Computed values

PBEsol run on Mo2RhPt intermetallic (P4/mmm), neutral Pt_{Rh} center, supercell size: 32 atoms finished: mean density of states in a window of roughly ±0.4 eV centred on E_F = 0.761 states/eV per atom
HSE06 run on ZrV2Te6 (zirconium vanadium telluride), P_{Te} center (next to 2 V and 1 Zr) in a sheet, 1/18 substitution finished: mean density of states in a window of roughly ±0.4 eV centred on E_F = 0.232 states/eV per atom, highest spin magnetic moment among all atomic sites = 1.869 Bohr magnetons
PBEsol run on Ca6PdAu5 intermetallic (C2/m) finished: mean density of states in a window of roughly ±0.4 eV centred on E_F = 0.556 states/eV per atom
PBEsol run on YMn2Ge2 (yttrium manganese germanide) (I4/mmm) finished: mean density of states in a window of roughly ±0.4 eV centred on E_F = 0.589 states/eV per atom, spin polarization ratio near the Fermi energy = -14.54 %, highest spin magnetic moment among all atomic sites = 2.013 Bohr magnetons; vs lab value: ordered moment = 2.23 μB (for Mn, 2 K, neutron powder diffraction)